According to TASK, the (001) surface plane of TiSiO$_4$ in P-42$_1$m (17.1 Å slab) has a calculated minimum vertical band gap of 2.519 eV. At the PBEsol+D3(BJ) level, the (001) surface of SrMgSn in Pnma (8.7 Å film) shows a calculated minimum vertical band gap of 0.414 eV. According to HSE06, the (010) surface of MgZn3S4 in Cm (7.7 Å film) has a calculated minimum vertical band gap of 3.925 eV. In the lab, Zn0.75Mg0.25S (alloy, P63mc) shows a band gap of 3.95 eV (film, 300 K, optical transmission). At the HSE03 level, the (110) surface plane of Pb$_2$HgO$_2$Cl$_2$ in C2/m (7.3 Å slab) shows a calculated minimum vertical band gap of 3.858 eV. At the HSEsol level, Pb$_3$SSe$_2$ in P2$_1$/m shows a calculated minimum vertical band gap of 0.729 eV. According to LDA, the (11-20) surface plane of Ca$_3$SeC$_3$ in P-6m2 (6.1 Å slab) has a calculated minimum vertical band gap of 0.213 eV. According to HSE06, CaTiF$_6$ (calcium titanium fluoride) in C2/m has a calculated minimum vertical band gap of 7.134 eV. At the rVV10 level, a two-dimensional crystal of TiSnPtS$_6$ (titanium tin platinum sulfide) in R3 (2-layer slab) shows a calculated minimum vertical band gap of 0.908 eV.